Calculated properties

PBE+U predicts that Rb₂Mn₃HfF₁₂ in #166 has a lattice constant a of 7.677 Å and a lattice constant c of 20.00 Å.
r2SCAN meta-GGA predicts that ordered Si₀.₁₂₅Ge₀.₈₇₅ in #8 (under biaxial strain of +1% in the (010) plane) has a lattice constant a of 14.97 Å, a lattice constant b of 3.957 Å, a lattice constant c of 6.947 Å, a density of 4.889 g/cm³, a mean distance to the nearest neighbour of 2.440 Å and a shortest distance from Ge to its first shell of neighbours of 2.424 Å.
DFT (PBEsol) gives Cd₃F₂Br₄ in #139 a lattice constant a of 7.921 Å, a lattice constant c of 8.476 Å, a density of 4.340 g/cm³, a mean distance to the nearest neighbour of 2.411 Å, a shortest distance from F to its first shell of neighbours of 2.119 Å and a longest distance from F to its first shell of neighbours of 2.119 Å.
DFT (PBE) predicts that TiVO4 in I-4m2 (+3.6% uniaxial strain along [001]) has a lattice constant a of 3.727 Å, a lattice constant c of 9.911 Å, a density of 3.928 g/cm³, a mean distance to the nearest neighbour of 1.921 Å, a shortest distance from O to its first shell of neighbours of 1.912 Å and a longest distance from O to its first shell of neighbours of 2.047 Å.
r2SCAN meta-GGA predicts that Ru2CoNi2Si10 in R3m has a lattice constant a of 3.817 Å, a lattice constant c of 48.43 Å, a density of 5.375 g/cm³ and a mean distance to the nearest neighbour of 2.324 Å.
DFT (PBEsol) predicts that Sr₂HfRuO₆ in #87 has a lattice constant a of 5.616 Å, a lattice constant c of 8.038 Å, a density of 7.216 g/cm³, a mean distance to the nearest neighbour of 2.110 Å, a shortest distance from Hf to its first shell of neighbours of 2.044 Å and a longest distance from Hf to its first shell of neighbours of 2.045 Å.
DFT (PBE) predicts that BiAlO₃ in #160 (under biaxial strain of -2% in the (0001) plane) has a lattice constant a of 5.312 Å, a lattice constant c of 6.838 Å, a density of 8.466 g/cm³, a mean distance to the nearest neighbour of 1.948 Å, a shortest distance from Al to its first shell of neighbours of 1.862 Å and a longest distance from Al to its first shell of neighbours of 1.970 Å. In the lab, unstrained BiAlO3 (perovskite, R3c) shows a density of 8.201 g/cm³ (from unit-cell volume).
DFT (PBEsol) predicts that CaPbZrTiO₆ in #6 (under biaxial strain of +3% in the (010) plane) has a lattice constant a of 4.466 Å, a lattice constant b of 3.826 Å, a lattice constant c of 8.088 Å, a density of 5.795 g/cm³, a mean distance to the nearest neighbour of 2.012 Å and a shortest distance from Ti to its first shell of neighbours of 1.749 Å.
r2SCAN meta-GGA predicts that Ti₃MoN₂ in #44 (under biaxial strain of -1% in the (100) plane) has a lattice constant a of 4.211 Å, a lattice constant b of 4.134 Å, a lattice constant c of 8.510 Å, a density of 5.998 g/cm³, a mean distance to the nearest neighbour of 2.021 Å and a shortest distance from Ti to its first shell of neighbours of 1.977 Å.
DFT (PBEsol) gives Pt₆GeSi₂ in #157 (under biaxial strain of +1.5% in the (0001) plane) a lattice constant a of 6.697 Å.
DFT (PBE) predicts that Mn₂FeNiP₂ in #26 has a lattice constant a of 3.456 Å, a lattice constant b of 6.728 Å and a lattice constant c of 5.888 Å.
DFT (PBE) gives Ti10Co3Sb3 in P-62m a lattice constant a of 7.729 Å and a lattice constant c of 5.119 Å.
DFT (PBEsol) gives NbVN2 in P-6m2 a lattice constant a of 2.868 Å, a lattice constant c of 5.300 Å, a density of 7.558 g/cm³ and a mean distance to the nearest neighbour of 2.101 Å.
DFT (PBE) gives Au₂Ni₃Sn₂ in #12 (uniaxially strained by -0.75% along [001]) a lattice constant a of 12.10 Å, a lattice constant b of 4.053 Å, a lattice constant c of 5.242 Å, a density of 10.97 g/cm³, a mean distance to the nearest neighbour of 2.594 Å and a shortest distance from Ni to its first shell of neighbours of 2.580 Å.
DFT (PBEsol) gives ordered Ge₀.₅Si₀.₅O₂ in #20 (uniaxially strained by +2% along [001]) a lattice constant a of 7.032 Å, a lattice constant b of 7.037 Å, a lattice constant c of 7.137 Å, a density of 3.098 g/cm³, a mean distance to the nearest neighbour of 1.661 Å and a shortest distance from Ge to its first shell of neighbours of 1.759 Å.
DFT (PBEsol) predicts that ordered In₄Ge₀.₅Si₀.₅O₈ in #2 (under 4 GPa) has a lattice constant a of 6.336 Å, a lattice constant b of 6.508 Å, a lattice constant c of 8.288 Å, a density of 6.516 g/cm³, a mean distance to the nearest neighbour of 1.965 Å and a shortest distance from O to its first shell of neighbours of 1.743 Å.
PBE+U predicts that GdNi₈Si₃ in #15 has a lattice constant a of 6.311 Å, a lattice constant b of 13.69 Å, a lattice constant c of 7.488 Å and a β of the conventional cell of 113.6 °. When it is measured, a = 6.326, b = 13.725, c = 7.495 Å (Guinier powder X-ray diffraction, on the paper's own axes).
DFT (PBE) predicts that Cd2SeTe in P-4m2 has a lattice constant a of 4.543 Å, a lattice constant c of 6.398 Å, a density of 5.424 g/cm³ and a mean distance to the nearest neighbour of 2.748 Å.
DFT (PBEsol) gives ordered Hf₀.₂Zr₀.₈O₂ in #139 (under biaxial strain of -2.25% in the (001) plane) a lattice constant a of 3.496 Å, a lattice constant c of 25.53 Å, a density of 7.489 g/cm³, a mean distance to the nearest neighbour of 2.162 Å, a shortest distance from O to its first shell of neighbours of 2.154 Å and a longest distance from O to its first shell of neighbours of 2.168 Å.
DFT (PBE) predicts that InCu₃O₂ in #3 (uniaxially strained by -1.2% along [100]) has a lattice constant a of 4.595 Å, a lattice constant b of 4.413 Å, a lattice constant c of 9.758 Å, a density of 5.780 g/cm³, a mean distance to the nearest neighbour of 1.943 Å and a shortest distance from In to its first shell of neighbours of 2.421 Å.
DFT (PBEsol) gives ordered Sc₀.₂₅Ga₀.₇₅N in #221 a lattice constant a of 4.308 Å, a density of 6.442 g/cm³, a mean distance to the nearest neighbour of 2.154 Å, a shortest distance from Sc to its first shell of neighbours of 2.154 Å and a longest distance from Sc to its first shell of neighbours of 2.154 Å.
DFT (PBE) gives Pb2TiMnO6 in P4/mmm (-2% biaxial strain in the (001) plane) a lattice constant a of 3.856 Å, a lattice constant c of 7.938 Å, a density of 8.627 g/cm³, a mean distance to the nearest neighbour of 2.085 Å, a shortest distance from Mn to its first shell of neighbours of 1.926 Å and a longest distance from Mn to its first shell of neighbours of 1.928 Å.
DFT (PBEsol) gives ordered PbS₀.₇₅Se₀.₂₅ in #65 a lattice constant a of 8.418 Å, a lattice constant b of 11.90 Å, a lattice constant c of 4.209 Å, a density of 7.906 g/cm³ and a mean distance to the nearest neighbour of 2.957 Å.
DFT (PBE) gives La₈Rh₂Co₃ in #221 a lattice constant a of 7.043 Å.
DFT (PBE) predicts that Pt3Cd3Ga2 in Pmm2 (+1.6% uniaxial strain along [001]) has a lattice constant a of 4.179 Å, a lattice constant b of 7.218 Å, a density of 11.83 g/cm³, a mean distance to the nearest neighbour of 2.628 Å, a shortest distance from Ga to its first shell of neighbours of 2.430 Å and a longest distance from Ga to its first shell of neighbours of 2.938 Å.
DFT (PBE) gives ordered Sc₀.₅In₀.₂₅Ga₀.₂₅N in #139 (under biaxial strain of -1.5% in the (001) plane) a lattice constant a of 4.450 Å, a lattice constant c of 9.141 Å, a density of 6.063 g/cm³, a mean distance to the nearest neighbour of 2.198 Å, a shortest distance from N to its first shell of neighbours of 2.151 Å and a longest distance from N to its first shell of neighbours of 2.420 Å.
DFT (PBEsol) gives Mn₂PtPd₅ in #123 (under biaxial strain of -0.8% in the (110) plane) a lattice constant a of 3.847 Å, a lattice constant c of 7.660 Å, a density of 12.26 g/cm³, a mean distance to the nearest neighbour of 2.699 Å, a shortest distance from Pt to its first shell of neighbours of 2.699 Å and a longest distance from Pt to its first shell of neighbours of 2.741 Å.
PBE+U gives Rb₂K₂V₂O₅ in #14 a lattice constant a of 6.725 Å, a lattice constant b of 6.140 Å, a lattice constant c of 10.38 Å and a β of the conventional cell of 104.6 °.
DFT (PBE) predicts that CoPtAgAl in #99 (remark: doubtful) has a lattice constant a of 2.867 Å and a lattice constant c of 7.024 Å.
DFT (PBEsol) predicts that Ni₂AuSn in #63 (uniaxially strained by +1.2% along [100]) has a lattice constant a of 6.139 Å, a lattice constant b of 8.729 Å, a lattice constant c of 4.260 Å, a density of 12.60 g/cm³, a mean distance to the nearest neighbour of 2.585 Å and a shortest distance from Sn to its first shell of neighbours of 2.577 Å.
DFT (PBE) gives ordered Ge₀.₇₅Sn₀.₂₅ in #115 a lattice constant a of 4.231 Å, a lattice constant c of 6.008 Å, a density of 5.197 g/cm³, a mean distance to the nearest neighbour of 2.567 Å, a shortest distance from Ge to its first shell of neighbours of 2.537 Å and a longest distance from Ge to its first shell of neighbours of 2.654 Å.
rev-vdW-DF2 predicts that SnReS₄ in #156 has a lattice constant a of 3.525 Å, a lattice constant c of 11.45 Å, a density of 5.837 g/cm³ and a mean distance to the nearest neighbour of 2.491 Å.